{"compound": "PtPdSi2", "space_group": "P2_1/m, no. 11", "system": "-1% biaxial strain in the (100) plane", "method": "DFT (PBEsol)", "DOS within ~0.2 eV of EF [states/eV per atom]": 0.240, "elastic strain energy [meV/atom]": 2.852, "average in-plane normal stress (+ tensile, − compressive) [GPa]": -2.936}
{"compound": "TaVSi", "space_group": "P4/nmm, no. 129", "method": "SevenNet-0 (machine-learned potential)", "volume [Å³ per atom]": 14.7}
{"compound": "Fe3Ge", "space_group": "Fm-3m", "method": "WC", "DOS within ~0.2 eV of EF [states/eV per atom]": 0.738, "mean Fermi velocity ⟨vF⟩ [10⁵ m/s]": 2.844, "spin polarization P close to the Fermi level [%]": -21.74, "maximum local spin moment [Bohr magnetons]": 2.556, "expt.": "Fe3Ge (Pm-3m): ordered moment = 2.2 μB (for Fe, magnetization and Mossbauer spectroscopy)"}
{"compound": "MgZrCo2", "space_group": "Fm-3m, no. 225", "method": "DFT-LDA", "DOS within ~0.2 eV of EF [states/eV per atom]": 0.410, "mean Fermi velocity ⟨vF⟩ [10⁵ m/s]": 3.598}